Computed values

With HSE06+D3, we obtain for C4H5F3O3 (P-1, #2) (under 4.5 GPa pressure) an atomic volume of 8.1 Å³ per atom. In the lab, C4H5F3O3 (P-1) at ambient pressure shows a volume of 9.98 Å³/atom (100 K, diffraction). With M06-SX, we obtain for Cs3H2F (Cmcm, #63) a computed bandgap energy of 3.63 eV. Calculations on HfNi4S4 (I-42m, #121) ((110) in-plane biaxial strain of +1%, no out-of-plane cell relaxation) with DFT-r2SCAN yield a computed bandgap energy of 0.00 eV. With RPA@r²SCAN, we obtain for SnGeIn2O5 (P3m1, #156) a formation energy of -1.18 eV per atom. Calculations on ordered SnSe0.8Te0.2 (Immm, #71) with MS1 (remark: doubtful: it includes the strain energy of another functional's geometry) yield a formation energy of -0.32 eV per atom. With DFT-PBEsol, we obtain for Rb2CaCl2I2 (I4/mmm, #139) (remark: without LO-TO splitting) a top zone-centre optical mode of 281 1/cm. Calculations on Pt2PdSe6 (P-31c, #163) with r²SCAN+D3(BJ) yield a mean density of states in a window of roughly ±0.4 eV centred on E_F of 0.301 states/eV per atom and a ΔE relative to the P-31m ordered structure (67% unlike pairs) of 3.257 meV/atom. With SOGGA, we obtain for GePb10C3 (R3m) a computed bandgap energy of 0.00 eV. With PET-MAD-S 1.6 (machine-learned potential), we obtain for NbMoS4 (R3m, #160) (remark: doubtful: it includes the strain energy of another functional's geometry) a formation energy of -1.10 eV per atom. Calculations on GaSnBi (I4mm, #107) (+1% biaxial strain parallel to (100)) with DFT-PBEsol yield a mean density of states in a window of roughly ±0.2 eV centred on E_F of 0.511 states/eV per atom, an average electron speed at the Fermi level of 11.04 10⁵ m/s and an average in-plane stress (σ_xx + σ_yy)/2 (tensile > 0) of 0.563 GPa. Calculations on Li2NiBr5 (Cm, #8) (-0.8% biaxial strain parallel to (010)) with DFT-PBEsol yield a longest Li–X distance (X = first-shell neighbor) of 2.699 Å and an ε_zz (z normal to the (010) plane) of 1.129 %. Calculations on TiSTe (I212121, #24) with DFT-r2SCAN yield an atomic volume of 32.0 Å³ per atom. Calculations on ordered MoSe0.25Te1.75 (P3m1, #156) (-3.6% biaxial strain parallel to (0001)) with r²SCAN+rVV10 yield an E_strained − E_unstrained of 35.93 meV/atom and an average in-plane stress (σ_xx + σ_yy)/2 (tensile > 0) of -6.626 GPa. With PET-MAD-S 1.6 (machine-learned potential), we obtain for ordered Ba0.5Sr0.5AuSBr (P4mm, #99) a lowest ω_opt(Γ) (< 0 if imaginary) of 28.15 1/cm. With DFT-PBEsol, we obtain for Mg6CuGa (Amm2, #38) an atomic volume of 19.4 Å³ per atom. With MGGAC, we obtain for Ba2UMnS6 (Fm-3m, #225) a largest local spin magnetic moment μ_spin of 3.758 μB.